| formula | symmetry | system | observed | theory | remark | result |
|---|---|---|---|---|---|---|
| wurtzite ZnO | P6_3mc | +0.5% (0001) biaxial strain | unstrained ZnO (wurtzite, P63mc): bulk modulus 142.4 GPa | DFT-PBEsol | - | incompressibility 144 GPa |
| delafossite CuGaO2 | R-3m | pressure: 5 GPa | CuGaO2 (R-3m) at ambient pressure: volume 11.32 Å³/atom (diffraction) | vdW-DF-cx | - | V/N 10.8 Å3/atom |
| fcc Cu | - | pressure: 4.5 GPa | Cu (Fm-3m) at ambient pressure: electron–phonon coupling constant 0.08 (femtosecond pump-probe reflectivity) | DFT-PBEsol | - | electron-phonon coupling constant λ 0.112; conduction-electron mean free path at 300 K 42.61 nm |
| Hf2Ir | I4/mcm | - | - | DFT (LDA) | - | calculated Eg 0.00 eV |
| zinc-blende BP | F-43m | [111] axis strained uniaxially by +2% | unstrained BP (zinc blende, F-43m): band gap 2.0 eV | HSE06@PBE | - | calculated Eg 1.91 eV |
| Ta3W3Al2 | R32 | - | - | DFT (r2SCAN) | - | stiffness matrix element C33 341.2 GPa; stiffness matrix element C44 108.0 GPa; isotropic Poisson ratio (VRH) 0.314; vL (polycrystal) 4.855 km s⁻¹; polycrystalline transverse sound velocity 2.527 km s⁻¹; elastic Debye temperature θD 332.1 K |
| Cu3Au-type NbIr3 | - | - | volume 14.75 Å³/atom (diffraction) | optB88-vdW | - | V/N 15.1 Å3/atom |
| AlBPSb | P3m1 | - | - | rSCAN | - | hole eff. mass (directional harmonic avg.) 0.270 m_0 |
| In2Cu | P-3m1 | - | - | WC | doubtful | average band velocity magnitude at EF 10.61 10⁵ m/s |
| ordered Hf0.5Ti0.5N | P4/mmm | (1,1) superlattice | - | DFT-PBEsol | - | conduction-electron mean free path at 300 K 3.581 nm |
| AlB3N4 | P-43m | [110], [001] shear strain component = +1.12% | - | GFN1-xTB (tight binding) | - | ΔE vs. the undeformed cell 0.609 meV/atom; τ 2.410 GPa |
| MoCoAgCu | F-43m | - | - | DFT-PBEsol | - | lowest ω_opt(Γ) (< 0 if imaginary) 165.0 cm-1 |
| zinc-blende InP | - | - | thermal conductivity 67 W/(m K) (298 K) | DFT-PBEsol | - | mean phonon thermal conductivity κph at a temperature of 300 K 67.84 W m⁻¹ K⁻¹; mean phonon thermal conductivity κph at 300 K, excluding phonon-isotope scattering 68.61 W m⁻¹ K⁻¹ |
| Ti2AlB | P63/mmc | - | - | DFT (r2SCAN) | - | stiffness matrix element C33 235.7 GPa; stiffness matrix element C44 87.25 GPa; isotropic Poisson ratio (VRH) 0.218; vL (polycrystal) 7.816 km s⁻¹; polycrystalline transverse sound velocity 4.696 km s⁻¹; elastic Debye temperature θD 626.6 K |
| ordered In0.5Al0.5As0.5Sb0.5 | P3m1 | - | - | DFT (r2SCAN) | doubtful: it includes the strain energy of another functional's geometry | formation enthalpy -0.34 eV per atom |
| ordered HgTe0.75S0.25 | P-43m | - | - | DFT-PBE | - | formation enthalpy -0.18 eV per atom |
| TaRu2Al | P4/mmm | - | - | BLYP | doubtful: it includes the strain energy of another functional's geometry | formation enthalpy -0.63 eV per atom |
| NaZn3 | Pm-3m | - | - | PBE+D3(BJ) | - | V/N 16.8 Å3/atom |
| NaAlSi | P4/nmm | - | - | DFT-PBE | doubtful: it includes the strain energy of another functional's geometry | formation enthalpy -0.10 eV per atom |
| ZnSe | P63/mmc | - | - | revPBE | doubtful | density of electronic states g(E) within roughly 0.2 eV on either side of the Fermi level 0.077 states/eV per atom |
| YNi2P2 | I4/mmm | - | - | PET-OMat-S (machine-learned potential) | - | formation enthalpy -1.03 eV per atom |
| SiGeO4 | Cmmm | - | - | hybrid DFT (HSE06) | - | calculated smallest direct gap 5.208 eV |
| anatase TiO2 | - | pressure: 4.5 GPa | TiO2 (anatase, I41/amd) at ambient pressure: band gap 3.2 eV (bulk) | HSEsol | - | calculated Eg 3.48 eV |
| rock-salt MgSe | - | - | - | DFT-PBEsol | - | Voigt–Reuss–Hill shear modulus 44.58 GPa; polycrystalline Young's modulus (Hill) 109.0 GPa; stiffness matrix element C11 127.9 GPa; stiffness matrix element C12 34.36 GPa; stiffness matrix element C44 43.18 GPa; largest normal-mode wavenumber at the simulation cell's Brillouin-zone center 223.0 cm-1 |